Calculations on a sheet of VSnS2Se2 with rSCAN (remark: doubtful) yield a max. atomic spin moment m_s of 1.101 μB.
Calculations on cubic perovskite NiKF3 ((001) plane strained biaxially by +1.5%, remaining dimensions unchanged) with DFT-PBE (remark: not the ground state) yield a max. atomic spin moment m_s of 1.681 μB, a strain energy per atom of 3.125 meV atom⁻¹ and a ⟨σ_∥⟩ (tension positive) of 2.458 GPa. Measurements on unstrained NiKF3 (perovskite, Pm-3m) find an ordered moment of 2.2 μB (for Ni).
With PBE+U, we obtain for CrNi2P2O9 (Iba2) a max. atomic spin moment m_s of 2.300 μB.
Calculations on ZnFeAsCl (Cm) (-1.2% (001) biaxial strain) with PBE+D3(BJ) yield a max. atomic spin moment m_s of 3.112 μB, a strain energy per atom of 1.200 meV atom⁻¹ and a ⟨σ_∥⟩ (tension positive) of -0.783 GPa.
With DFT (r2SCAN), we obtain for Ag4CrFe3O8 (silver chromium iron oxide) (C2/m) a max. atomic spin moment m_s of 4.080 μB.
Calculations on Ba2Cu2CrO5 (barium copper chromium oxide) (Immm) with PBE+U yield a max. atomic spin moment m_s of 3.440 μB.
Calculations on RbVBr3 (rubidium vanadium bromide) (P63/mmc) with LDA (VWN) yield a max. atomic spin moment m_s of 2.558 μB. Experiment gives it an ordered moment of 1.53 μB (for V, neutron diffraction).
Calculations on Cs4CuNiF8 (cesium copper nickel fluoride) (P4/mmm) with DFT (r2SCAN) yield a max. atomic spin moment m_s of 1.780 μB.
With DFT (r2SCAN), we obtain for Cs5Ni2FeO6 (cesium nickel iron oxide) (I-42d) a max. atomic spin moment m_s of 3.770 μB.
With DFT-PBEsol, we obtain for Cr2S3 (R-3) a max. atomic spin moment m_s of 2.356 μB. In experiments on it, the ordered moment is 1.72 μB (β, for Cr, 4.2 K, Cr I site).
Calculations on V2WMoTe8 (vanadium tungsten molybdenum telluride) (P-6m2) with hybrid DFT (HSE06) yield a max. atomic spin moment m_s of 1.444 μB.
Calculations on 2H-MnBaO3 (P63/mmc) (+1% (10-10) biaxial strain) with DFT-PBEsol (remark: not the ground state) yield a max. atomic spin moment m_s of 2.704 μB, a strain energy per atom of 1.608 meV atom⁻¹ and a ⟨σ_∥⟩ (tension positive) of 2.153 GPa. Experimentally, unstrained MnBaO3 (P63/mmc) has an ordered moment of 1.31 μB (for Mn, 1.7 K, neutron powder diffraction).
Calculations on LiMnAsO4 (Pnma) with DFT (r2SCAN) (remark: not the ground state) yield a max. atomic spin moment m_s of 4.220 μB.
With PBE+U, we obtain for Sb2Co2Al2O9 (Pbam) a max. atomic spin moment m_s of 0.000 μB.
Calculations on LiNiVO4 (lithium nickel vanadium oxide) (Cmcm) (under +3.6% shear between [010] and [100]) with PBE+U yield a max. atomic spin moment m_s of 1.754 μB.
With hybrid DFT (HSE06), we obtain for MnTe (P63/mmc) (+3% biaxial strain in the (11-20) plane) a max. atomic spin moment m_s of 4.339 μB. As measured, MnTe (P63/mmc) has an ordered moment of 4.62 μB (for Mn, at 2 K, by neutron diffraction, on a single crystal).
Calculations on Li2Ni2MnO6 (lithium nickel manganese oxide) (C2) with PBE+U yield a max. atomic spin moment m_s of 3.150 μB.
With DFT-PBE, we obtain for Mn3Cu7Sb3 (manganese copper antimonide) (P63/m) a max. atomic spin moment m_s of 3.180 μB.
With DFT-PBE, we obtain for HfMoTi2O8 (hafnium molybdenum titanium oxide) (P422) a max. atomic spin moment m_s of 1.590 μB.
With rev-vdW-DF2, we obtain for MnBr2 (manganese bromide) (P-3m1) (remark: not the ground state) a max. atomic spin moment m_s of 4.404 μB. In the lab, it shows an ordered moment of 5 μB (CdI2 type, for Mn).
Calculations on hexagonal perovskite NiRbCl3 (-1% (0001) biaxial strain) with DFT-PBEsol yield a max. atomic spin moment m_s of 1.410 μB, a strain energy per atom of 0.950 meV atom⁻¹ and a ⟨σ_∥⟩ (tension positive) of -0.476 GPa. Experimentally, unstrained NiRbCl3 (P63/mmc) has an ordered moment of 1.3 μB (for Ni, at a low temperature, by neutron scattering).
With hybrid DFT (HSE06), we obtain for BiTiAl2O6 (bismuth titanium aluminum oxide) (R3) a max. atomic spin moment m_s of 0.710 μB.
Calculations on ScBiFe2O6 (scandium bismuth iron oxide) (R3) (ferromagnetic configuration) with hybrid DFT (HSE06) yield a max. atomic spin moment m_s of 4.116 μB.
Calculations on Ta2CrCo5B2 (tantalum chromium cobalt boride) (P4/mbm) with DFT-PBE yield a max. atomic spin moment m_s of 2.230 μB.
With DFT (r2SCAN), we obtain for HfWTi2O8 (hafnium tungsten titanium oxide) (Imm2) (uniaxial strain ∥ [010]: -0.8%) a max. atomic spin moment m_s of 1.134 μB, a strain energy per atom of 0.881 meV atom⁻¹ and a σ_uniaxial (tensile > 0) of -2.909 GPa.
Calculations on AgBiMn2O6 (Cmmm) with DFT (r2SCAN) yield a max. atomic spin moment m_s of 3.210 μB.
With DFT (r2SCAN), we obtain for TlMnVF7 (thallium manganese vanadium fluoride) (Cmcm) a max. atomic spin moment m_s of 4.580 μB.
With PBE+U, we obtain for FeNi2O3 (iron nickel oxide) (P-3m1) (+1.6% (10-10) biaxial strain) (remark: not the ground state) a max. atomic spin moment m_s of 3.615 μB.
With LDA+U, we obtain for MnNb2O6 (P42/mnm) a max. atomic spin moment m_s of 4.485 μB.
Calculations on BaCoGe2 (barium cobalt germanide) (Pnma) with DFT-PBE yield a max. atomic spin moment m_s of 0.000 μB.
With PBE+U, we obtain for Na3Ag2V2F13 (sodium silver vanadium fluoride) (C2/m) a max. atomic spin moment m_s of 1.030 μB.
Calculations on CdI2-type VCl2 with HSEsol (remark: not the ground state) yield a max. atomic spin moment m_s of 2.678 μB.